Computed values

Si-site Ni in HfWSi in Pnma, #62 (1 out of 8) was studied in GGA-PBEsol, where its DOS near E$_F$ (about ±0.4 eV) equals 0.395 states/eV per atom.

Within HSEsol, Ti$_2$Pd$_3$Te$_8$Se$_2$ in P3m1, #156 is found to have a DOS near E$_F$ (about ±0.4 eV) of 0.454 states/eV per atom.

Within HSEsol, a neutral missing Ta atom (15-fold site) in Ta$_4$V$_3$ in P6/mmm, #191 (28-atom supercell) is found to have a DOS near E$_F$ (about ±0.4 eV) of 0.737 states/eV per atom.

Neutral Zn on the Pt site in IrPt$_2$Zn in Cmmm, #65 (32-atom supercell) was studied in r²SCAN, where its DOS near E$_F$ (about ±0.4 eV) equals 0.651 states/eV per atom.

Within BLYP, Nb$_5$Pt$_3$O in P6$_3$/mcm, #193 is found to have a DOS near E$_F$ (about ±0.4 eV) of 0.759 states/eV per atom.

Within vdW-DF-cx, neutral Al on the Mn site (next to 8 Al and 6 Mn) in Mn$_3$FeAl$_4$ in P4/mmm, #123 (32-atom supercell) is found to have a DOS near E$_F$ (about ±0.4 eV) of 0.868 states/eV per atom, a spin polarisation near the Fermi level of -42.95 %, a net magnetic moment of the simulation cell (spin only) of 21.52 μB and a maximum local spin moment of 2.026 μB.

Within HSE12, In$_6$Se$_3$S$_2$ in C2/m, #12 is found to have a DOS near E$_F$ (about ±0.4 eV) of 0.161 states/eV per atom.

Substitutional Mn in Cu in Fm$\bar{3}$m, #225 (3.7% Mn-doped) was studied in r²SCAN, where its DOS near E$_F$ (about ±0.4 eV) equals 0.283 states/eV per atom, its spin polarisation near the Fermi level equals -7.19 %, its net magnetic moment of the simulation cell (spin only) equals 4.636 μB and its maximum local spin moment equals 3.983 μB.

Within MS1, Ba$_3$LaAu$_4$ in P4/mmm, #123 is found to have a DOS near E$_F$ (about ±0.4 eV) of 0.724 states/eV per atom.

Se-site Te in FeRhSe$_2$ in P$\bar{4}$m2, #115 (25% Te-doped) was studied in DFT-LDA, where its DOS near E$_F$ (about ±0.4 eV) equals 0.702 states/eV per atom.

Within r²SCAN, TlNiO3 in Pnma is found to have a DOS near E$_F$ (about ±0.4 eV) of 0.147 states/eV per atom, a spin polarisation near the Fermi level of 94.50 % and a maximum local spin moment of 0.990 μB.

Within HSE, C-site B in Sc$_5$C in R$\bar{3}$m, #166 (1 out of 4) is found to have a DOS near E$_F$ (about ±0.4 eV) of 0.901 states/eV per atom.

Within OFR2, Hf-site Sc (site 1 of 2) in Hf$_4$NbC$_5$ in C2/m, #12 (1 out of 12) is found to have a DOS near E$_F$ (about ±0.4 eV) of 0.213 states/eV per atom.

Within r²SCAN, Ta-site Mo in Ti$_3$Ta$_2$C$_4$ in C2/m, #12 (1 out of 6) is found to have a DOS near E$_F$ (about ±0.4 eV) of 0.327 states/eV per atom.

Within DFT-LDA, Rh substituting for Mo in MoIr3 in P63/mmc (1 in 6) is found to have a DOS near E$_F$ (about ±0.4 eV) of 0.778 states/eV per atom.

Within OFR2, Ca$_3$RuFe$_2$O$_9$ in P$\bar{3}$m1, #164 is found to have a DOS near E$_F$ (about ±0.4 eV) of 0.336 states/eV per atom, a spin polarisation near the Fermi level of 13.74 % and a maximum local spin moment of 2.960 μB.

Experiment gives CuWO4 (P-1) an ordered moment of 0.67 μB (for Cu). monoclinic wolframite-type CuWO$_4$ was studied in GGA-PBEsol (remark: not the ground state), where its DOS near E$_F$ (about ±0.4 eV) equals 0.327 states/eV per atom, its spin polarisation near the Fermi level equals -45.25 % and its maximum local spin moment equals 0.618 μB.

Within r²SCAN, Cu8SiGe in P4/m is found to have a DOS near E$_F$ (about ±0.4 eV) of 0.247 states/eV per atom and a ΔE$_{mix}$ vs. C2/m Cu$_4$Ge and C2/m Cu$_4$Si of 1.044 meV per atom.

Within r²SCAN, neutral Pt on the Mg site (next to 8 Mg and 2 Pt) in SrMg$_{11}$Pt in P$\bar{1}$, #2 (26-atom supercell) is found to have a DOS near E$_F$ (about ±0.4 eV) of 0.465 states/eV per atom.

Within r²SCAN, Mn substituting for V (site 6 of 6) in MgV2O4 in P3m1 (1 in 12) is found to have a DOS near E$_F$ (about ±0.4 eV) of 0.382 states/eV per atom, a spin polarisation near the Fermi level of 99.78 %, a net magnetic moment of the simulation cell (spin only) of 26 μB and a maximum local spin moment of 4.100 μB.

Neutral Mn on the Co site (next to 2 Co, 4 Mn and 6 Ni) in Mn$_3$Co$_4$Ni$_5$ in Amm2, #38 (24-atom supercell) was studied in r²SCAN, where its DOS near E$_F$ (about ±0.4 eV) equals 0.651 states/eV per atom, its spin polarisation near the Fermi level equals -42.63 %, its net magnetic moment of the simulation cell (spin only) equals 44.5 μB and its maximum local spin moment equals 3.632 μB.

Within GGA-PBEsol, Al-site Co (site 3 of 3) in FeAl$_6$ in Cmcm, #63 (1 out of 24) is found to have a DOS near E$_F$ (about ±0.4 eV) of 0.368 states/eV per atom.

Pt-site Bi in A15 Mo$_3$Pt (1 out of 8) was studied in mBEEF, where its DOS near E$_F$ (about ±0.4 eV) equals 0.936 states/eV per atom.

Within r²SCAN+SOC, Sn-site Al in SnSbAs$_2$ in R3m, #160 (1 out of 7) is found to have a DOS near E$_F$ (about ±0.4 eV) of 0.364 states/eV per atom.